{"compound": "Ag1 Se2 Tl1", "space_group": "P3̄1m", "method": "r2SCAN+D3", "average volume per atom [Å^3/atom]": 27.6, "observed": "volume = 28.01 Å³/atom (diffraction)"}